{"compound": "Ga3Y5", "space_group": "P63/mcm, #193", "method": "r2SCAN", "mean atomic volume [Å3/atom]": 26.5, "lab value": "Ga3Y5 (P4/ncc): volume 25.85 Å³/atom (diffraction)"}
{"compound": "In4S", "space_group": "I4/m, #87", "method": "r2SCAN+rVV10", "enthalpy of formation [eV per atom]": -0.14}